Ca3AsF3 (P21/m)
functional: r2SCAN+D3(BJ)-ATM
heat of formation: -3.1 eV atom⁻¹

AgGa2SbSe2 (I-4m2, tetragonal), on the lattice of AgGa2AsSe2
functional: r2SCAN
theoretical bandgap: 0.0 eV

HfZr2TaN4 (P3m1)
functional: rev-vdW-DF2
heat of formation: -1.8 eV atom⁻¹

Ti4NbCu3 (P4/mmm)
functional: MACE-MPA-0 (machine-learned potential)
mean atomic volume: 15 Å3/atom

intermetallic V2MoPd (P4/nmm, tetragonal)
functional: PBEsol
bulk resistivity at room temperature: 22 μΩ·cm

Zr3SeS5 (R3, rhombohedral)
functional: evGW0@r2SCAN
theoretical minimum direct band gap: 2.332 eV

SrMgIrGa (R3m)
functional: PBEsol
lowest zone-center optical phonon frequency (negative if imaginary): 79.68 1/cm
phonon-limited in-plane resistivity ρab at room temperature: 22.95 μΩ·cm
e-ph resistivity at room temperature (I ∥ c): 151.4 μΩ·cm
λep: 0.532
electronic MFP λe (T = 300 K): 5.170 nm

intermetallic YTiInAl (P4mm, tetragonal)
functional: LDA
remark: not the ground state
heat of formation: -0.3 eV atom⁻¹

intermetallic NbAuAl2 (P4/mmm, tetragonal)
functional: MS0
mean atomic volume: 16 Å3/atom

hexagonal Sc3In (P63/mmc)
functional: LDA (VWN)
density of states N(E) averaged over approximately EF ± 0.2 eV: 1.987 states/eV per atom

Zn5SSe3Te (R3m, rhombohedral)
functional: LDA
CBM effective mass: 0.10 m₀

zinc-blende AlAs
functional: PBEsol
mean atomic volume: 23 Å3/atom
measured: volume = 22.67 Å³/atom (diffraction)

Rb2Sc2F4BrCl3 (I4mm, tetragonal)
functional: r2SCAN
remark: doubtful
CBM effective mass: 1.73 m₀

intermetallic Pt2NiCuAl2 (R3m, rhombohedral)
functional: r2SCAN
remark: without LO-TO splitting
highest optical phonon frequency at Γ: 328 1/cm

Mg4HgSSe4 (R3m, rhombohedral)
functional: r2SCAN
heat of formation: -1.2 eV atom⁻¹

Mo3SnS7Te (P3m1, trigonal), -0.5% uniaxial strain along [1-100]
functional: r2SCAN+D3(BJ)
mean strain normal to the load axis: 0.110 %

La3Ge (I4/mmm)
functional: HSE06
density of states N(E) averaged over approximately EF ± 0.2 eV: 0.936 states/eV per atom
average electron speed at the Fermi level: 4.838 10⁵ m/s

In2AlP2As (Cm, monoclinic)
functional: HSE06
remark: doubtful: it includes the strain energy of another functional's geometry
heat of formation: -0.4 eV atom⁻¹

intermetallic TaVIr6Al4 (I4/mmm, tetragonal)
functional: PBEsol+DMFT
largest screened d-shell local moment in the paramagnetic phase: 0.605 μB
maximum equal-time d-shell moment: 1.972 μB
quasiparticle mass renormalisation: 1.300

magnesium indium tin nitride MgIn2SnN4 (I-42m, tetragonal)
functional: r2SCAN
heat of formation: -0.3 eV atom⁻¹

27R-SiC (R3m, rhombohedral), +1% uniaxial strain along [0001]
functional: r2SCAN
mean atomic volume: 10 Å3/atom
measured: unstrained SiC (27-layer polytype, R3m): volume = 10.34 Å³/atom (diffraction)

yttrium tungsten nitride YWN3 (R3c, rhombohedral), at 5 GPa
functional: PBEsol
static k value: 79

MgBeSi2P4 (I-4, tetragonal)
functional: PBEsol
mean atomic volume: 19 Å3/atom

AlB2-type HfB2 (P6/mmm), -1% uniaxial strain along [1-100]
functional: PET-OMAD-S (machine-learned potential)
elastic strain energy: 1.535 meV/atom
uniaxial stress (+ tensile, − compressive): -4.925 GPa

In4BSb5 (Imm2)
functional: PBEsol
remark: without LO-TO splitting
highest optical phonon frequency at Γ: 524 1/cm

Cd4SnSe3Te2 (R3m, rhombohedral), on the lattice of Pb4SnSe3Te2
functional: TM
remark: doubtful: a control may not isolate what it is meant to, or may not be quite as described
theoretical bandgap: 0.3 eV

magnesium yttrium sulfide MgY2S3 (P-3m1, trigonal)
functional: r2SCAN
remark: doubtful
out-of-plane (c-axis) ρλ product: 166.4 10⁻¹⁶ Ω m²

SrPtSb-type BaPtAs
functional: PET-OMat-S (machine-learned potential)
heat of formation: -1.0 eV atom⁻¹

BaSrHfPtO6 (Cm, monoclinic)
functional: MS0
heat of formation: -2.6 eV atom⁻¹

ScGe2 (Cmcm), +3.6% uniaxial strain along [001]
functional: LDA
density of states N(E) averaged over approximately EF ± 0.2 eV: 0.368 states/eV per atom
elastic strain energy: 11.48 meV/atom
uniaxial stress (+ tensile, − compressive): 5.799 GPa

ZnGePAs (R3m, rhombohedral)
functional: HSE06
mean atomic volume: 22 Å3/atom

MgZn3SeTe3 (Pmm2)
functional: PBEsol
remark: doubtful
average electronic part of the relative permittivity: 7.768
static refractive index n(0) averaged over directions: 2.787